Simulation summary

We ran HSE06 on TiAsO4F (space group C2/m) and found that its ΔEf is -2.31 eV/atom.
When Zr2AgNi3In2 (space group P-4m2) (-3% uniaxial strain along [001]) is calculated with r²SCAN, the mean atomic volume is 16.3 Å³ per atom.
We ran GW (G0W0 from HSE06) on tetragonal LaCuOS (lanthanum copper oxysulfide) (space group P4/nmm, tetragonal) and found that its theoretical band gap Eg is 3.06 eV. Experimentally, it has a band gap of 3.1 eV.
When VIrCoGa (space group F-43m) is calculated with N12, the DOS near EF (about ±0.2 eV) is 0.543 states/eV per atom, the ⟨vF⟩ is 1.660 10⁵ m/s, the electron spin polarization in an energy window around EF is 95.20 % and the maximum spin magnetic moment on a single atom is 1.274 μB.
When monoclinic Au6InSc8Sn (space group C2/m, monoclinic) is calculated with r²SCAN, the theoretical band gap Eg is 0.00 eV.
When orthorhombic BiPSr2Zn (space group Cmc21, orthorhombic) (under 8 GPa) is calculated with SOGGA11, the mean atomic volume is 26.2 Å³ per atom.
When Ba4Pt2AuZn (space group P-6m2) (+1.6% biaxial strain in the (11-20) plane) is calculated with HSE06, the DOS near EF (about ±0.2 eV) is 0.558 states/eV per atom.
We ran PBEsol on Mn7CuO8 (space group P4/mmm) (on the lattice of Mg7CuO8) and found that its C13 is 127.4 GPa, its C33 is 219.3 GPa, its C44 is 45.02 GPa, its maximum spin magnetic moment on a single atom is 3.737 μB, its νH is 0.369 and its polycrystalline longitudinal sound velocity is 5.840 km/s.
When tetragonal Pd5SiTi (space group P4/mmm, tetragonal) is calculated with HSE06 (remark: without LO-TO splitting), the maximum zone-center phonon frequency (no LO-TO splitting) is 363 cm^-1.
When trigonal Br2I4Sn3 (space group P-3m1, trigonal) (under 6 GPa) is calculated with evGW0@PBEsol, the theoretical band gap Eg is 1.83 eV.
When triclinic AuBa4Cu2 (space group P1, triclinic) (Cm-ordered) is calculated with optB88-vdW, the theoretical band gap Eg is 0.00 eV.
We ran rVV10 on monoclinic C4Se6 (space group P21/c, monoclinic) and found that its hole effective mass (harmonic mean over directions) is 1.196 m_0.